Simulation summary

DFT-HSE06 run on Ba4N2HI in R-3m, +2.25% uniaxial strain along [0001], other dimensions held finished: calculated smallest direct gap = 2.136 eV
DFT-PBEsol run on Zn3Al2S5Se in R3, under biaxial strain of -0.5% in the (0001) plane finished: calculated smallest direct gap = 2.407 eV
DD-r2SCANH run on CuIn5S4Se4 in P-42m finished: calculated smallest direct gap = 1.367 eV
DFT-HSE06 run on MgBeGe2Sb4 in I-4 finished: calculated smallest direct gap = 0.832 eV, orientationally averaged effective hole mass (harmonic average) = 0.149 mₑ
PBE0 run on SiC in Imm2, under biaxial strain of +0.75% in the (010) plane finished: calculated smallest direct gap = 3.297 eV [experiment: unstrained SiC (3C, F-43m): smallest direct gap = 6.0 eV (298 K)]
DFT-r2SCAN run on BeAg2TiS4 in I-42m finished: calculated smallest direct gap = 1.441 eV
DFT-PBEsol run on CdSiN2 in I-42d, (001) in-plane biaxial strain of -2.25%, no out-of-plane cell relaxation finished: calculated smallest direct gap = 2.501 eV
DFT (LDA) run on half-Heusler NbRhSn finished: calculated smallest direct gap = 0.888 eV
DFT-HSE06 run on CsInBr3 in Imm2, under biaxial strain of -3% in the (001) plane finished: calculated smallest direct gap = 3.581 eV
GW (G₀W₀@r2SCAN) run on ScGe2GaSeS4 in Cm, lattice fixed to that of ScGe2SbSeS4 finished: calculated smallest direct gap = 1.508 eV
DFT-HSE06 run on Cs2HgGeSe4 in I-42m, uniaxial strain ∥ [110]: -2.4% finished: calculated smallest direct gap = 2.549 eV
M06-HF run on CaCd2Sb2 in P-3m1, 2 GPa finished: calculated smallest direct gap = 5.552 eV
evGW0@r2SCAN run on ordered In0.25Al0.75P in P-4m2, 0.5 GPa finished: calculated smallest direct gap = 2.420 eV
r2SCAN+rVV10 run on spinel CdIn2O4, under biaxial strain of -1.2% in the (111) plane finished: calculated smallest direct gap = 1.662 eV
DFT-HSE06 run on In2GaAsP2 in I-4m2 finished: calculated smallest direct gap = 1.183 eV
DFT (LDA) run on YAlN2 in P3m1 finished: calculated smallest direct gap = 2.425 eV
DFT (LDA) run on Sr2PI in P-3m1, lattice fixed to that of Ba2PI finished: calculated smallest direct gap = 1.435 eV
DFT-r2SCAN run on TiSn2SSe5 in P3m1 finished: calculated smallest direct gap = 0.463 eV
DFT-HSE06 run on ordered BeZn1.5Cd0.5SeTe2 in C2, uniaxial strain ∥ [100]: -2% finished: calculated smallest direct gap = 2.120 eV, strain-induced change in total energy = 1.606 meV/atom, longitudinal stress in uniaxial tension (+) or compression (−) = -0.982 GPa
r2SCANh run on ordered PtS0.5Se0.5 in P-4m2, uniaxial strain ∥ [110]: -2% finished: calculated smallest direct gap = 1.214 eV
M06-SX run on monoclinic Cu2GeS3 in Cc, under biaxial strain of +1.5% in the (010) plane finished: calculated smallest direct gap = 1.448 eV [experiment: unstrained Cu2GeS3 (Cc): band gap = 1.59 eV (exciton photoluminescence)]
PBEsol+D3 run on Bi2O2Se in I4/mmm, under biaxial strain of +3% in the (110) plane finished: calculated smallest direct gap = 1.088 eV
revPBE0 run on ordered In0.25Al0.5Ga0.25As0.25Sb0.75 in Pm finished: calculated smallest direct gap = 1.521 eV
DFT-HSE06 run on Ga3VO7 in R3m, +2% biaxial strain in the (11-20) plane finished: calculated smallest direct gap = 4.968 eV
DFT-HSE06 run on HfZr2PbO8 in I-42m finished: calculated smallest direct gap = 3.640 eV
HSEsol run on ordered Hf0.5Zr0.25Ti0.25O2 in Cmm2, under biaxial strain of -2.4% in the (001) plane finished: calculated smallest direct gap = 4.455 eV, strain-induced change in total energy = 17.45 meV/atom, avg. in-plane stress (+ = tension) = -10.13 GPa
DFT-HSE06 run on AgGa3As2Te2 in P-4m2 finished: calculated smallest direct gap = 0.725 eV
DFT (LDA) run on LiTlCl2 in Cmcm finished: calculated smallest direct gap = 3.394 eV
MS-B86bl run on CuAu-ordered CuAlS2, 6 GPa finished: calculated smallest direct gap = 2.163 eV [experiment: CuAlS2 (I-42d) at ambient pressure: band gap = 3.5 eV (optical absorption and thermoreflectance)]
DFT-PBEsol run on γ-Si3N4 in Fd-3m, under biaxial strain of +2% in the (111) plane finished: calculated smallest direct gap = 2.800 eV [experiment: unstrained Si3N4 (γ, spinel, Fd-3m): band gap = 5.05 eV]
r2SCAN+rVV10 run on Bi2Br4ICl in Cm finished: calculated smallest direct gap = 2.996 eV
HISS run on ordered CsTa0.5Nb0.5O3 in Imm2 finished: calculated smallest direct gap = 6.361 eV